Computed values

Formula; Space group; System; observed; Method; Remark; Result
InGa3Te2Se2; Cm; -3% uniaxial strain along [010], other dimensions held; -; rev-vdW-DF2; -; "energy relative to the unstrained cell 6.200 meV/atom; uniaxial stress, positive in tension -2.260 GPa"
CrTi6Sb2; Amm2, no. 38; [001] axis strained uniaxially by +2%; -; DFT (PBEsol); -; volume 17 Å³ per atom
Mg5Na; P6/mmm, no. 191; -; -; r2SCAN meta-GGA; -; "elastic constant C33 73.13 GPa; elastic constant C44 21.45 GPa; Poisson's ratio (Hill average) 0.191; longitudinal speed of sound in a polycrystal 6.113 km/s; transverse speed of sound in a polycrystal 3.779 km/s; elastic Debye temperature 414.1 K"
Ag4Ge2S4TeSe; Cm, no. 8; +1% isotropic strain within the (001) plane; -; GW (G₀W₀@r²SCAN); -; calculated band gap 1.3 eV
C6H5BrN2; P-1, no. 2; -; -; r²SCAN+D3(BJ); doubtful; hole mass (harmonic mean over directions) 3.906 m_e
C18H12N2Se2; P-1, no. 2; pressure: 2 GPa; -; rVV10; -; volume 10 Å³ per atom
MgCd2WN4; I-42m; on the lattice of MgZn2WN4; -; HSE06 hybrid DFT; -; calculated smallest direct gap 3.921 eV
MnCo4Fe5; P4/mmm, no. 123; -; -; MACE-MPA-0 (machine-learned potential); -; volume 12 Å³ per atom
C6H8S4; P1, no. 1; pressure: 4 GPa; -; HISS; doubtful; hole mass (harmonic mean over directions) 1.995 m_e
MnCu4Te4; I-42m, no. 121; -; -; HSE06 hybrid DFT; -; formation energy -0.2 eV per atom
VZrS2Se2; C2/m; -; -; rev-vdW-DF2; -; calculated band gap 0.0 eV
VPb2ScO6; P4/mmm, no. 123; -; -; DFT (PBEsol); -; volume 12 Å³ per atom
Fe3N2; I4/mmm, no. 139; (110)-layered antiferromagnetic order; -; PBEsol+SOC; -; net magnetic moment 0.0 μB per atom
C14H8N2; P2_1, no. 4; pressure: 1.5 GPa; -; r²SCAN+D3(BJ); doubtful: this method may have relaxed the cell to another structure than the given one; calculated band gap 2.5 eV
AuSb3O6; P2/m, no. 10; at the lattice parameters of AuBi3O6; -; HSE06 hybrid DFT; -; calculated band gap 1.3 eV
C7H3F2As; P21/m; -; -; rVV10; doubtful; hole mass (harmonic mean over directions) 2.570 m_e
TiWCSi; R3m, no. 160; -; -; revTPSS; doubtful: it includes the strain energy of another functional's geometry; formation energy -0.4 eV per atom
RuVHf2; P4/mmm, no. 123; -; -; rSCAN; not the ground state; volume 18 Å³ per atom
PtS (platinum monosulfide); P4_2/m, no. 84; +0.75% shear deformation between [100] and [001]; -; HSE06 hybrid DFT; -; "mean distance to the nearest neighbour 2.317 Å; shortest distance from S to its first shell of neighbours 2.304 Å; longest distance from S to its first shell of neighbours 2.346 Å"
Cu5AgSe; P4/mmm; -; -; HISS; -; calculated band gap 0.0 eV
Al4B2N4AsP; Cm, no. 8; at the lattice parameters of Ga4B2N4AsP; -; HSE06 hybrid DFT; -; "calculated smallest direct gap 2.028 eV; hole mass (harmonic mean over directions) 0.413 m_e"
AgNaO2; Cmcm, no. 63; -; -; DFT (PBEsol); -; hole mass (harmonic mean over directions) 2.043 m_e
AlAgNiTi; F-43m, no. 216; -; -; EAM (force field); without LO-TO splitting; highest zone-center phonon frequency 249 cm⁻¹
ZrMo4STe9; Cm, no. 8; -; -; rVV10; -; formation energy -0.3 eV per atom
C7H5N (cyanobenzene); Pc, no. 7; -; volume = 10.72 Å³/atom (135 K, diffraction); r²SCAN+D3(BJ); -; volume 10 Å³ per atom
Co4IrTa; F-43m, no. 216; -0.75% isotropic strain within the (001) plane; -; DFT (PBEsol); -; net magnetic moment 0.8 μB per atom
VFe3; Pm-3n; -; -; MS-B86bl; doubtful; volume 12 Å³ per atom
HSbSe2; C2/m, no. 12; -; -; PET-OMat-S+D3(BJ) (machine-learned potential); without LO-TO splitting; highest zone-center phonon frequency 2224 cm⁻¹
2H-TaLiS2; -; [1-100] axis strained uniaxially by -1.5%; -; PET-OMAD-S (machine-learned potential); -; "energy relative to the unstrained cell 1.855 meV/atom; uniaxial stress, positive in tension -2.547 GPa"
CuMo3V4; P4/mmm, no. 123; -; -; TPSS; -; calculated band gap 0.0 eV
InAl3P3Sb; Pmm2; +1% uniaxial strain along [001]; -; GW (G₀W₀@PBE); -; calculated band gap 1.4 eV
C10H6Ga2F4N4; C2/m, no. 12; -; -; rVV10; doubtful; hole mass (harmonic mean over directions) 2.226 m_e